Formula & Symmetry & Case & Theory & Remark & Ionization energy [eV] & lab value \\
\hline
rock-salt zinc oxide & No. 225 & (001) surface, 14.9 Å film & vdW-DF-cx & - & 4.89 & ZnO (P63mc): ionisation energy 7.82 eV (photothreshold) \\
vacancy-ordered double perovskite Rb2SnBr6 & Fm-3m & (111) surface, 18.4 Å film & r²SCAN & - & 6.62 & - \\
stishovite (silica) & No. 136 & (001) surface, 4.0 Å film & r²SCAN & - & 7.26 & SiO2 (amorphous): ionisation energy 9.4 eV \\
zirconium disulfide & No. 194 & two-dimensional structure, 2 layers & vdW-DF & - & 6.68 & ZrS2 (P-3m1): ionisation energy 6.9 eV (single crystal, (001) face, photoemission threshold) \\
In2AsSb & No. 160 & (11-20) surface, 4.5 Å film & PBE+D3(BJ) & - & 4.84 & - \\
GeSi2N4 & P21/m & (010) surface, 7.4 Å film & GGA-PBEsol & - & 5.89 & - \\
2H-tungsten disulfide & - & two-dimensional structure, 4 layers & revTPSS & - & 5.22 & WS2 (R3m): ionisation energy 5.74 eV (film, 1 layer) \\
double perovskite LiLa2TaO6 & - & (010) surface, 5.8 Å film & HSE06@PBE & - & 6.25 & - \\
HfZrS4 & No. 12 & two-dimensional structure, 2 layers & revTPSS & - & 6.41 & - \\
MgHg3ZnTe5 & Imm2 & (100) surface, 4.5 Å film & r²SCAN & - & 5.38 & - \\
PbSn4Se5 & No. 139 & (100) surface, 4.2 Å film & r²SCAN+rVV10 & - & 4.92 & - \\
Ge5STe4 & Cm & (010) surface, 8.3 Å film & HSE06@PBE & - & 5.06 & - \\
lithium niobate & - & (10-11)-oriented slab, about 9 Å thick, with S for the outermost O & LDA & - & 7.16 & - \\
Ag2InAlSe4 & No. 82 & (100) surface, 12.0 Å film & PBE+D3(BJ) & - & 5.73 & - \\
TiSn2S6 & No. 12 & two-dimensional structure, 2 layers & GGA-PBEsol & - & 6.37 & - \\
layered hexagonal AlN & P63/mmc & (11-20) surface, 6.6 Å film & HSE06 & - & 5.62 & AlN (P63mc): ionisation energy 9.5 eV (air-exposed epitaxial film, unchanged after sputter and anneal, synchrotron ARUPS) \\
yttrium oxide & No. 167 & (0001) surface, 10.1 Å film & LDA & - & 3.73 & - \\
diamond-cubic germanium & - & (111) surface, 16.6 Å film, hydrogen-capped & GGA-PBEsol & - & 4.38 & - \\
yttrium niobate & No. 4 & (100) surface, 5.1 Å film & rSCAN & - & 7.11 & - \\
hexagonal gallium telluride & No. 194 & two-dimensional structure, 3 layers & PBE+D3 & - & 4.68 & GaTe (C2/m): ionisation energy 4.95 eV \\
Sn2Pt2Se3S5 & - & two-dimensional structure & GGA-PBEsol & doubtful & 5.68 & - \\
tin monophosphide & No. 164 & (11-20) surface, 4.2 Å film & GGA-PBE & - & 4.45 & - \\
TiSiC2 & No. 186 & (11-20) surface, 8.0 Å film & RPBE & - & 3.90 & - \\
CsTlI2 & P-3m1 & (10-10) surface, 13.5 Å film & HSE06@PBE & - & 6.06 & - \\
wurtzite indium nitride & - & (10-10) surface, 12.4 Å film & r²SCAN & - & 5.28 & - \\
InGaN2 & - & (11-20)-oriented slab, about 8 Å thick (on the ordered crystal's own axes), with Al for the outermost In & GGA-PBEsol & - & 5.57 & - \\
MgHf2O5 & No. 63 & (001) surface, 10.4 Å film & HSE06@PBE & - & 6.66 & - \\
InSb3Se3Te3 & - & neutral Te_Se (site 2 of 3) in a sheet, 20-atom cell & optB88-vdW & - & 5.26 & - \\
Sb2SeTe2 & No. 8 & two-dimensional structure, 1 layer & LDA & doubtful & 5.37 & - \\
2H-copper scandium oxide & - & (11-20) surface, 4.9 Å film & GGA-PBE & - & 4.19 & - \\
Mg2CdO3 & Immm & (010) surface, 4.5 Å film & revPBE & - & 4.78 & - \\
In4Se3 & Pnnm & (100) surface, 12.1 Å film & GGA-PBE & - & 4.20 & - \\